Calculated properties

compound, space group, system, functional, remark, top optical phonon [cm⁻¹], lab value
orthorhombic Cl, "Cmce, No. 64", at a pressure of 1.5 GPa, rev-vdW-DF2, without LO-TO splitting, 446, Cl (Cmce) at ambient pressure: highest zone-centre phonon = 539 cm⁻¹ (Raman spectroscopy)
RbVP2O8, C2/m, -, PBEsol, without LO-TO splitting, 1195, -
tetragonal ZnAgSbO4, "I-4, No. 82", -, SevenNet-0 (machine-learned potential), without LO-TO splitting, 698, -
tetragonal W4Nb, "I4/m, No. 87", -, HISS, without LO-TO splitting, 278, -
orthorhombic PtSrS2O, "Cmcm, No. 63", -, PBEsol, without LO-TO splitting, 544, -
MgCoGa, P4/nmm, -, PET-OMat-S (machine-learned potential), without LO-TO splitting, 282, -
cubic Ni7Co, "Fm-3m, No. 225", -, MEAM (force field), without LO-TO splitting, 321, -
rhombohedral C6H18Cr2N12, "R-3, No. 148", at a pressure of 1 GPa, rVV10, without LO-TO splitting, 3394, -
LiZnBN2, I-4m2, -, PET-OMAD-S (machine-learned potential), without LO-TO splitting, 1701, -
tetragonal Ag5V2, "I4/mmm, No. 139", -, MACE-MPA-0 (machine-learned potential), doubtful: it relaxed to a cell whose proportions differ from the given one's by over 8%; without LO-TO splitting, 188, -
hexagonal LiCl, "P63mc, No. 186", -, LDA, without LO-TO splitting, 392, "LiCl (Fm-3m): highest zone-centre phonon = 201 cm⁻¹ (film, far-infrared transmission)"
tetragonal CuPd2Hf, "I4/mmm, No. 139", -, PET-MAD-S 1.6 (machine-learned potential), without LO-TO splitting, 196, -